Computed values

Y2CN2O2 in P63/mmc, +2.25% [0001] uniaxial strain by r2SCAN meta-GGA → static permittivity 11.6
SrCdS2O8 in R-3 by r2SCAN meta-GGA → static permittivity 9.0
MgSe in R3m, +2% [1-100] uniaxial strain by r2SCAN meta-GGA → static permittivity 6.8
Sr3OS2 in P-3m1 by DFT-LDA → static permittivity 15.7
MgCd2HgS4 in I-42m, (001)-plane biaxial strain: +0.5% by r2SCAN meta-GGA → static permittivity 10.3
In6GaAlP8 in R3m by DFT (PBEsol) (remark: doubtful) → static permittivity 13.6
BaCaBi2O4I2 in Amm2, +2% biaxial strain in the (001) plane by DFT (PBEsol) → static permittivity 17.6
Fr2AgSbBr2Cl4 in I4/mmm by DFT (PBEsol) → static permittivity 13.5
Ag2Au2SnPbO4 in C2, +1% biaxial strain in the (001) plane, other dimensions held by DFT (PBEsol) (remark: doubtful) → static permittivity 15.9
wurtzite CdSe in P63mc, +1.5% uniaxial strain along [11-20] by r2SCAN meta-GGA (remark: doubtful) → static permittivity 9.9 [experiment: unstrained CdSe (hexagonal, P63mc): static permittivity 10.2]
NaCaP in P-62m by DFT (PBEsol) (remark: doubtful) → static permittivity 20.7
LuTaO4 in I-4m2 by DFT-LDA → static permittivity 53.7 [experiment: LuTaO4 (M'-type fergusonite, P2/a, P2/c): static permittivity 16.2 (ceramic, 300 K, infrared reflectivity fit)]
Ca3Zn3BiSb2H3 in R3 by DFT (PBEsol) → static permittivity 23.4
LaBiO4 in I41/a by r2SCAN meta-GGA (remark: doubtful: two programs disagree under PBEsol) → static permittivity 36.1
GaAlIn2N4 in Pc by DFT (PBEsol) (remark: doubtful) → static permittivity 11.6
BaLa2SnO6 in R3 by r2SCAN meta-GGA → static permittivity 18.3
27R-SiC in R3m, (0001)-plane biaxial strain: +1.6% by DFT (PBEsol) → static permittivity 10.8 [experiment: unstrained SiC (α, P63mc): static permittivity 9.7 (static (0 Hz))]
zinc blende AlAs by DFT (PBEsol) → static permittivity 11.5 [experiment: static permittivity 10.06 (300 K, derived from the measured refractive index)]
CsHgBiF6 in P3 by r2SCAN meta-GGA → static permittivity 19.1
TlInCl3 in R3, +1.5% biaxial strain in the (0001) plane by DFT (PBEsol) → static permittivity 15.0
Zn3Ta2O8 in Cmce by DFT (PBEsol) → static permittivity 11.3
BeCd2ZnSe4 in R3m by DFT (PBEsol) (remark: doubtful) → static permittivity 10.7
post-perovskite MgGeO3 by r2SCAN meta-GGA → static permittivity 20.5 [experiment: MgGeO3 (Pbca): static permittivity 6.8 (polycrystal, microwave dielectric measurement)]
Cs3Rb2LiSb2 in R-3m by r2SCAN meta-GGA → static permittivity 13.8